Formula & Space group & System & measured & Functional & Result \\
\hline
hexagonal Mg₃RuPd₂Sn₃ & P6̄2m, hexagonal & - & - & r²SCAN & a-axis lattice constant 7.569 Å; cell parameter along the c axis 3.366 Å; volumetric mass density 7.388 g/cm³; average nearest-neighbor distance ⟨dNN⟩ 2.777 Å \\
rhombohedral CdAg₄As₂ & R3̄m, rhombohedral & - & - & GGA-PBEsol & a-axis lattice constant 4.639 Å; cell parameter along the c axis 20.30 Å; volumetric mass density 9.135 g/cm³; average nearest-neighbor distance ⟨dNN⟩ 2.714 Å \\
brownmillerite Sr₂In₂O₅ & Ima2, orthorhombic & +0.8% (100) biaxial strain & Sr2In2O5 (Ima2): a = 15.84, b = 6.049, c = 5.81 Å (diffraction, on the paper's own axes) & r²SCAN & a-axis lattice constant 15.76 Å; length of lattice vector b 6.128 Å; cell parameter along the c axis 5.893 Å; volumetric mass density 5.658 g/cm³; average nearest-neighbor distance ⟨dNN⟩ 2.175 Å; minimum distance from In to its nearest neighbors 2.031 Å \\
monoclinic Sr₂ZnNSb & P2₁/m, monoclinic & - & - & GGA-PBEsol & a-axis lattice constant 7.051 Å; length of lattice vector b 4.164 Å; cell parameter along the c axis 8.740 Å; volumetric mass density 5.132 g/cm³; average nearest-neighbor distance ⟨dNN⟩ 2.307 Å; cell angle beta (conventional cell) 108.4 degrees \\
monoclinic BaAs₂O₆ & C2/c, monoclinic & -0.75% [001] uniaxial strain & - & HSE & a-axis lattice constant 7.377 Å; length of lattice vector b 17.88 Å; cell parameter along the c axis 4.964 Å; volumetric mass density 4.956 g/cm³; average nearest-neighbor distance ⟨dNN⟩ 1.847 Å; minimum distance from O to its nearest neighbors 1.651 Å \\
BaMnAs2O8 & C2/m & - & - & HSE & a-axis lattice constant 8.184 Å; length of lattice vector b 5.337 Å; cell parameter along the c axis 7.788 Å; volumetric mass density 4.602 g/cm³; average nearest-neighbor distance ⟨dNN⟩ 1.789 Å; cell angle beta (conventional cell) 94.23 degrees \\
monoclinic Cd₃Zn₃S₂Se₄ & Pm, monoclinic & -0.8% (001) biaxial strain & - & r²SCAN & a-axis lattice constant 7.051 Å; length of lattice vector b 4.059 Å; cell parameter along the c axis 10.19 Å; volumetric mass density 5.202 g/cm³; average nearest-neighbor distance ⟨dNN⟩ 2.452 Å; minimum distance from Cd to its nearest neighbors 2.539 Å \\
Cu3AsS4 & I-42m & at 4.5 GPa & Cu3AsS4 (I-42m) at ambient pressure: a = 5.289 Å; Cu3AsS4 (luzonite, I-42m) at ambient pressure: density = 4.478 g/cm³ (X-ray density) & r²SCAN & a-axis lattice constant 5.174 Å; cell parameter along the c axis 10.30 Å; volumetric mass density 4.741 g/cm³; average nearest-neighbor distance ⟨dNN⟩ 2.232 Å; minimum distance from S to its nearest neighbors 2.226 Å; maximum first-shell bond length around sulfur 2.258 Å \\